We ran AM05 on B1 CaTe and found that its cell volume per atom is 32 Å^3/atom. In the lab, it shows a volume of 31.93 Å³/atom (diffraction).
When NaInSe2 (space group R-3m, rhombohedral) is calculated with B3LYP, the cell volume per atom is 25 Å^3/atom. As measured, it has a volume of 23.79 Å³/atom (diffraction).
When gamma-CsPbI3 (space group Pnma) is calculated with HSE06+D3, the cell volume per atom is 45 Å^3/atom. Experiment gives it a volume of 47.46 Å³/atom (295 K, diffraction).
We ran BLYP on CsGeB3O7 (space group Pna21, orthorhombic) and found that its cell volume per atom is 15 Å^3/atom. As measured, CsGeB3O7 (Pna21) has a volume of 13.69 Å³/atom (293 K, diffraction).
When β-PdH is calculated with PBE, the cell volume per atom is 9 Å^3/atom. When it is measured, the volume is 8.12 Å³/atom (diffraction).
When rutile CoF2 is calculated with AM05, the cell volume per atom is 11 Å^3/atom. In experiments on CoF2 (P42/mnm), the volume is 11.69 Å³/atom (diffraction).
When YNiSi3 (space group Cmmm) is calculated with rVV10, the cell volume per atom is 17 Å^3/atom. In the lab, YNiSi3 (Amm2) shows a volume of 16.59 Å³/atom (diffraction).
We ran PBE on hcp Ti and found that its cell volume per atom is 17 Å^3/atom. As measured, it has a volume of 17.66 Å³/atom (diffraction).
We ran PBE0 on 6H-Ba3ZnSb2O9 and found that its cell volume per atom is 14 Å^3/atom. Measurements on it find a volume of 14.29 Å³/atom (diffraction).
We ran RPBE on Ba3V2O8 (space group R-3m, rhombohedral) and found that its cell volume per atom is 17 Å^3/atom. In experiments on it, the volume is 15.88 Å³/atom (diffraction).
We ran r²SCAN on HfAg (space group P4/nmm, tetragonal) and found that its cell volume per atom is 19 Å^3/atom.
We ran optB88-vdW on Bi2Ga4O9 (space group Pbam) and found that its cell volume per atom is 13 Å^3/atom. Measurements on Bi2Ga4O9 (Pbam) find a volume of 12.96 Å³/atom (diffraction).
When rock-salt YN (space group Fm-3m) is calculated with r²SCAN, the cell volume per atom is 15 Å^3/atom. Experimentally, it has a volume of 14.65 Å³/atom (diffraction).
We ran HSE06 on AuCu3-type LaPd3 and found that its cell volume per atom is 19 Å^3/atom. In the lab, it shows a volume of 18.85 Å³/atom (diffraction).
When zinc-blende GaN is calculated with r2SCAN+rVV10, the cell volume per atom is 11 Å^3/atom. As measured, GaN (P63mc) has a volume of 11.52 Å³/atom (diffraction).
When rutile MgF2 (space group P42/mnm, tetragonal) is calculated with vdW-DF-cx, the cell volume per atom is 11 Å^3/atom. When it is measured, the volume is 10.87 Å³/atom (diffraction).
We ran PBE0 on pyrite-type OsS2 (space group Pa-3) and found that its cell volume per atom is 15 Å^3/atom. Experiment gives OsS2 (Pa-3) a volume of 14.79 Å³/atom (diffraction).
We ran r2SCAN+D4 on Ba2YInSe5 (space group Cmc21, orthorhombic) and found that its cell volume per atom is 30 Å^3/atom. As measured, it has a volume of 29.37 Å³/atom (153 K, diffraction).
When RbSn2Br5 (space group I4/mcm, tetragonal) is calculated with r²SCAN, the cell volume per atom is 34 Å^3/atom.
We ran r2SCANh on CePt (space group Cmcm, orthorhombic) and found that its cell volume per atom is 24 Å^3/atom. As measured, it has a volume of 23.78 Å³/atom (diffraction).
We ran r2SCAN+D3 on Fe2BP3O12 (space group P63/m, hexagonal) (remark: D3 may have made this false) and found that its cell volume per atom is 11 Å^3/atom. Experimentally, it has a volume of 11.49 Å³/atom (293 K, diffraction).
When MnPS3 (space group C2/m, monoclinic) is calculated with HSE06+D3 (remark: D3 may have made this false), the cell volume per atom is 20 Å^3/atom.
We ran revPBE+D3 on full-Heusler Fe2VSn and found that its cell volume per atom is 13 Å^3/atom. Measurements on it find a volume of 13.23 Å³/atom (diffraction).
When Bi3O4Cl (space group C2/c, monoclinic) is calculated with BLYP, the cell volume per atom is 21 Å^3/atom. Measurements on it find a volume of 18.66 Å³/atom (293 K, diffraction).